Simulation summary

Crystal, Space group, expt., Method, Mean atomic volume [Å³/atom]
lithium nitride, Pm-3m, Li3N (P6/mmm): volume = 11.36 Å³/atom (diffraction), DFT-r2SCAN, 14